LiGaC (P63/mmc) by PET-OMAD-S (machine-learned potential) (remark: without LO-TO splitting) → highest Γ-point phonon frequency 659 cm^-1
wurtzite InAs (P63mc) by LDA (remark: without LO-TO splitting) → highest Γ-point phonon frequency 221 cm^-1; vs measured: InAs (P63mc): highest zone-centre phonon = 217.2 cm⁻¹ (nanostructure, 78 K, Raman scattering)